{"compound": "YPO4", "space_group": "I41/amd", "system": "on the lattice of YAsO4", "lab value": "unstrained YPO4 (I41/amd): band gap 8.1 eV", "method": "HSE06@PBE", "theoretical smallest direct gap [eV]": 7.267}
{"compound": "SnGe2SeTe2", "space_group": "#8", "method": "HSE06@PBE", "theoretical smallest direct gap [eV]": 0.666}
{"compound": "Al3GaAs4", "space_group": "P-43m", "lab value": "Ga0.25Al0.75As (alloy, F-43m): smallest direct gap 2.42 eV (300 K, Schottky barrier photoresponse)", "method": "HSE06", "theoretical smallest direct gap [eV]": 2.023}
{"compound": "SrMg2Bi2", "space_group": "P-3m1", "system": "on the lattice of CaMg2Bi2", "method": "r²SCAN", "theoretical smallest direct gap [eV]": 1.296}
{"compound": "Sc4ZnMgO8", "space_group": "#216", "system": "uniaxially strained by +1.2% along [001]", "method": "PBE0", "theoretical smallest direct gap [eV]": 6.087}
{"compound": "PbMgGe2N4", "space_group": "#8", "system": "at 5 GPa", "method": "rSCAN", "theoretical smallest direct gap [eV]": 1.697}
{"compound": "Hf2LaKO6", "space_group": "#12", "method": "PBE", "theoretical smallest direct gap [eV]": 3.810}
{"compound": "MgGeN2", "space_group": "R-3m", "system": "+2% biaxial strain in the (0001) plane", "lab value": "MgGeN2 (Pna21): band gap 4.28 eV (film, optical transmittance)", "method": "HSE06@PBE", "theoretical smallest direct gap [eV]": 3.700}
{"compound": "KAg3Se2", "space_group": "C2/m", "system": "+3% biaxial strain in the (010) plane, other dimensions held", "method": "revPBE+D3(BJ)", "remark": "doubtful: the gap is so narrow that the bands may be crossed or inverted", "theoretical smallest direct gap [eV]": 0.095}
{"compound": "ZnMgO2", "space_group": "#156", "system": "+3% equibiaxial strain in (0001)", "lab value": "ZnMgO2 (alloy, P63mc): band gap 4.5 eV (film)", "method": "HSE06", "theoretical smallest direct gap [eV]": 3.368}
{"compound": "monoclinic ZrO2", "space_group": "#14", "system": "+1.6% equibiaxial strain in (010)", "lab value": "unstrained ZrO2 (monoclinic, P21/c): smallest direct gap 5.3 eV (electron energy loss spectroscopy)", "method": "PBE0@PBE", "theoretical smallest direct gap [eV]": 6.465}
{"compound": "SnZnO2", "space_group": "#129", "method": "HSE06", "remark": "doubtful: the step to a band edge, which was taken from another method's bands, may not hold here", "theoretical smallest direct gap [eV]": 2.213}
{"compound": "rutile TiO2", "space_group": "#136", "lab value": "smallest direct gap 3.2 eV (rutile)", "method": "HSEsol", "theoretical smallest direct gap [eV]": 3.268}
{"compound": "CdSnO2", "space_group": "#6", "method": "HSE06@PBE", "theoretical smallest direct gap [eV]": 1.247}
{"compound": "InBr3", "space_group": "#14", "method": "PBE0", "theoretical smallest direct gap [eV]": 4.257}
{"compound": "tetragonal BaTiO3", "space_group": "P4mm", "system": "+0.75% biaxial strain in the (001) plane", "lab value": "unstrained BaTiO3 (tetragonal, P4mm): smallest direct gap 3.05 eV (single crystal, 298 K, from k^2 extrapolation, optical absorption edge)", "method": "HSE06", "theoretical smallest direct gap [eV]": 3.562}